DFT results

[DSH] C2H12Ga2N2 (space group P21/c), at 4 GPa: calculated smallest valence-to-conduction band gap at the same k-point = 7.227 eV
[PBEsol+DMFT] VRe (space group Imma): largest long-lived d-shell local moment in the paramagnetic state = 0.088 μ_B, largest instantaneous d-electron local moment = 1.777 μ_B, quasi-particle mass in units of the bare band mass = 1.122
[SCAN+rVV10] ordered SnS0.5Se1.5 (space group Pmn21, orthorhombic): calculated VBM–CBM gap = 0.8 eV
[SevenNet-l3i5 (machine-learned potential)] LaIr2Sn2 (space group I4/mmm, tetragonal) (remark: doubtful: it relaxed to a cell whose proportions differ from the given one's by over 8%): volume per atom = 23 Å³ per atom
[PBEsol] Cs2PtBi2 (space group Cmcm): Debye temperature from elastic constants = 89.40 K
[PET-MAD-S 1.6 (machine-learned potential)] BaAl2O4 (space group P6322), +1.2% uniaxial strain along [0001]: volume per atom = 15 Å³ per atom [experiment: unstrained BaAl2O4 (P6322): volume 14.82 Å³/atom (diffraction)]
[PBEsol] Sr6IrO (space group P-31m, trigonal), +1.6% strain along the [0001] axis, no transverse cell relaxation: calculated VBM–CBM gap = 0.0 eV
[mBJ] powellite (calcium molybdate): electron effective mass = 3.64 m_0
[HSE06] Sr2Bi2O2Se3 (space group C2/m), +3% biaxial strain in the (001) plane: calculated VBM–CBM gap = 1.7 eV
[LDA] BeFe2Si (space group P4/mmm, tetragonal): formation energy per atom = -0.5 eV atom⁻¹
[r2SCAN] NbRuFeIn (space group F-43m, cubic), (001)-plane biaxial strain: +3%: volume per atom = 16 Å³ per atom
[DSH] SnC2N2Se2 (space group P-1, triclinic), at 3 gigapascals: calculated smallest valence-to-conduction band gap at the same k-point = 3.161 eV
[r²SCAN+rVV10] Cl (space group Pbca), at 6 GPa (remark: doubtful): electron effective mass = 0.87 m_0
[r2SCAN] Ir3Fe3Pd (space group Cmcm, orthorhombic), in the Ir3Fe3Ni lattice: net magnetization = 0.0 μB per atom
[LDA (VWN)] MgYPd (space group Pnma): density of states N(E) averaged over approximately EF ± 0.4 eV = 0.647 states/eV per atom
[r2SCAN] La2CoAg (space group P21/m): density of states N(E) averaged over approximately EF ± 0.2 eV = 0.700 states/eV per atom
[PBEsol] Sc2Sb2Se3Te3 (space group Imm2, orthorhombic): volume per atom = 26 Å³ per atom
[M06] C3H12GaN (space group R3m, rhombohedral): calculated VBM–CBM gap = 7.3 eV
[HSE06] SrCu4Ge3 (space group P4/mmm, tetragonal): calculated VBM–CBM gap = 0.0 eV
[PBEsol+DMFT] W6Ru7 (space group R-3m, rhombohedral): largest long-lived d-shell local moment in the paramagnetic state = 0.129 μ_B, largest instantaneous d-electron local moment = 1.570 μ_B, quasi-particle mass in units of the bare band mass = 1.105
[HSE06] BeHg3S2Se2 (space group R3m, rhombohedral): calculated smallest valence-to-conduction band gap at the same k-point = 0.516 eV
[r2SCAN] Ba4AlInSn2Bi2 (space group Pm) (remark: doubtful: it includes the strain energy of another functional's geometry): formation energy per atom = -0.8 eV atom⁻¹
[SevenNet-0 (machine-learned potential)] HoSb2O4Cl (space group P4/mmm, tetragonal): lowest zone-center optical phonon frequency (negative if imaginary) = 64.12 cm-1
[PBEsol] LaYTi2O6 (space group P4/mmm, tetragonal), in the LaYSc2O6 lattice: density of states N(E) averaged over approximately EF ± 0.2 eV = 0.460 states/eV per atom